First-principles data

orthorhombic GdTiO$_3$ (gadolinium titanium oxide) (Pnma, no. 62)
functional: r2SCAN
magnetization M: 1.60 μB/atom
measured: saturation moment per atom 1.16 μB (at high field, magnetization)

MgLa$_2$P$_2$ (magnesium lanthanum phosphide), (100) thin film, ~12 Å thick, indexed on the ordered crystal's axes, outermost La replaced by Sm
functional: HSE06
DOS within ~0.2 eV of E$_F$: 0.146 states/eV per atom
DOS spin polarization near E$_F$: 7.70 %
maximum site-projected spin moment: 5.715 μB

trigonal KV$_2$Br$_6$ (potassium vanadium bromide) (P$\bar{3}$1m, no. 162)
functional: LDA
DOS within ~0.4 eV of E$_F$: 0.711 states/eV per atom
DOS spin polarization near E$_F$: 100 %
maximum site-projected spin moment: 2.375 μB

tetragonal ordered Zr$_{0.8}$Ti$_{0.2}$In (P4/mmm, no. 123), neutral Ti monovacancy, simulation box of 40 atoms
functional: r2SCAN
DOS within ~0.4 eV of E$_F$: 0.591 states/eV per atom

Y8InSe4 (I4/m), (101) surface, 3.8 Å film
functional: HSE06
E$_{vac}$ − E$_F$: 3.26 eV

Al2SiO5 (Pnnm), Te substituting for Si, 1 in 4
functional: DD-r2SCANH
calculated largest energy gap near the Fermi level: 6.920 eV
calculated E$_{LUMO}$ − E$_{HOMO}$: 6.920 eV
measured: undoped Al2SiO5 (andalusite, Pnnm): band gap 9.2 eV (300 K, normal-incidence specular reflectance)

V4W3 (I4/mmm)
functional: r2SCAN+SOC
DOS within ~0.2 eV of E$_F$: 0.998 states/eV per atom

Co5Al (P-62m), (10-10) surface, 11.2 Å film
functional: HSE06
calculated electronic band gap: 0.00 eV

Co2Pd3Ni3 (Cm), Al substituting for Pd (next to 4 Co, 5 Ni and 3 Pd), 1 in 9
functional: r2SCAN
substitution energy E$_{sub}$: -1.58 eV

hexagonal VFeSb (vanadium iron antimonide) (P6$_3$/mmc, no. 194)
functional: PBEsol
DOS within ~0.4 eV of E$_F$: 1.388 states/eV per atom
maximum site-projected spin moment: 0.000 μB

rhombohedral Mg$_2$InN (magnesium indium nitride) (R$\bar{3}$m, no. 166), (11$\bar{2}$0) facet, 6.4 Å thick
functional: r2SCAN+D3(BJ)-ATM
E$_{vac}$ − E$_F$: 3.63 eV

NaBeAs (P63/mmc), neutral As vacancy, 54-atom cell, from the pure elements
functional: MACE-MPA-0 (machine-learned potential)
energy of formation: 3.44 eV

trigonal NaBa$_2$Ta$_3$O$_9$ (sodium barium tantalum oxide) (P$\bar{3}$m1, no. 164), neutral Ta monovacancy (site 1 of 2), simulation box of 30 atoms
functional: r2SCAN
avg. 1NN radial relaxation around the defect (+ outward, − inward): 0.163 Å
maximum displacement of a host atom from its unrelaxed position: 0.674 Å

4H-SiC, Ni atom occupying a Si lattice site (site 1 of 2), with 6.25% nickel
functional: PBEsol+DMFT
long-time d-shell moment in the paramagnet (maximum over sites): 0.212 μB
maximum instantaneous local moment of a d shell: 1.153 μB

rhombohedral intermetallic BaZnAl$_2$ (R$\bar{3}$m, no. 166), (11$\bar{2}$0) facet, 6.5 Å thick
functional: r2SCAN
DOS within ~0.2 eV of E$_F$: 0.524 states/eV per atom

orthorhombic intermetallic MnNi$_5$ (Cmmm, no. 65)
functional: vdW-DF-cx
DOS within ~0.2 eV of E$_F$: 1.244 states/eV per atom
DOS spin polarization near E$_F$: -24.29 %
maximum site-projected spin moment: 2.998 μB

rhombohedral Y$_2$Rh$_3$Si (yttrium rhodium silicide) (R$\bar{3}$m, no. 166), neutral Si on the Rh site, simulation box of 24 atoms
functional: r2SCAN
DOS within ~0.4 eV of E$_F$: 0.486 states/eV per atom

monoclinic Sr$_3$Pt$_4$Ge$_2$ (strontium platinum germanide) (C2/m, no. 12), (0 0 1) facet, 8.5 Å thick
functional: PBEsol
E$_{vac}$ − E$_F$: 3.71 eV

rhombohedral ordered YSc$_{0.75}$In$_{0.25}$N$_2$ (R3m, no. 160), neutral N monovacancy (site 1 of 8), 48-atom simulation cell, with respect to the elemental phases
functional: MACE-MPA-0 (machine-learned potential)
energy of formation: 1.72 eV

chalcopyrite MgSiP$_2$, Au atom occupying a Mg lattice site, substituted fraction x = 1/16
functional: LDA
remark: doubtful: the moment doesn't fit the electron count, so bands are partly filled on this k-mesh
calculated largest energy gap near the Fermi level: 0.780 eV
calculated E$_{LUMO}$ − E$_{HOMO}$: 0.000 eV
measured: undoped MgSiP2 (I-42d): band gap 2.2 eV

TaW2Re4 (I4mm)
functional: PBEsol
cell volume per atom: 15.4 Å^3/atom

monoclinic intermetallic La$_3$RuSn (P2$_1$/m, no. 11), (0 1 0) facet, 10.9 Å thick
functional: HSE06
DOS within ~0.2 eV of E$_F$: 0.623 states/eV per atom

orthorhombic TaNiGe (tantalum nickel germanide) (Pnma, no. 62)
functional: optB86b-vdW
DOS within ~0.4 eV of E$_F$: 0.555 states/eV per atom

L12 TiAl3 (Pm-3m), Ge substituting for Al, 1 in 24
functional: r2SCAN
lattice parameter a: 3.956 Å
doped-site bond distance d$_{avg}$, averaged over the 12 nearest neighbours: 2.800 Å
change in average atomic volume: -0.027 %

tetragonal intermetallic PtSn$_4$ (P4/nbm, no. 125), (1 0 0) facet, 9.7 Å thick
functional: PBEsol
surface energy per unit area: 0.81 J/m^2

cubic MgO$_2$ (magnesium oxide) (Pa$\bar{3}$, no. 205), Cd atom occupying a Mg lattice site, substituted fraction x = 1/16
functional: HSE06
calculated largest energy gap near the Fermi level: 5.866 eV
calculated E$_{LUMO}$ − E$_{HOMO}$: 5.866 eV
measured: MgO2 (Pa-3): optical gap 4.41 eV (nanostructure, UV-Vis absorption)

tetragonal intermetallic CaMgAu$_2$ (P4/mmm, no. 123), (1 1 0) facet, 9.7 Å thick
functional: r2SCAN
mean nearest-neighbour distance: 2.869 Å
slab thickness d between the centres of the outermost atoms: 7.768 Å
shortest interatomic distance: 2.766 Å

monoclinic Cr$_2$Hf$_2$C$_3$ (chromium hafnium carbide) (C2/m, no. 12)
functional: HSE06
remark: doubtful: it includes the strain energy of another functional's geometry
E$_{form}$: -0.30 eV atom⁻¹

orthorhombic intermetallic MnCo$_2$ (Cmcm, no. 63), (0 1 0) facet, 19.0 Å thick
functional: PBEsol
DOS within ~0.2 eV of E$_F$: 1.266 states/eV per atom
DOS spin polarization near E$_F$: -10.81 %
maximum site-projected spin moment: 1.209 μB

Na2Te3Mo3O16 (C2), neutral Li interstitial, 24-atom cell
functional: DD-RSH-CAM
remark: doubtful: the result may have an error that comes from the set-up or the analysis
maximum site-projected spin moment: 0.494 μB

orthorhombic PdPt$_3$Ge$_2$ (palladium platinum germanide) (Pmc2$_1$, no. 26), (0 1 0) facet, 15.2 Å thick
functional: PBEsol
DOS within ~0.2 eV of E$_F$: 0.289 states/eV per atom

ScPt7 (Fm-3m), neutral Sc-on-Pt antisite (next to 12 Pt), 32-atom cell, Sc-rich
functional: PBEsol
energy of formation: -4.50 eV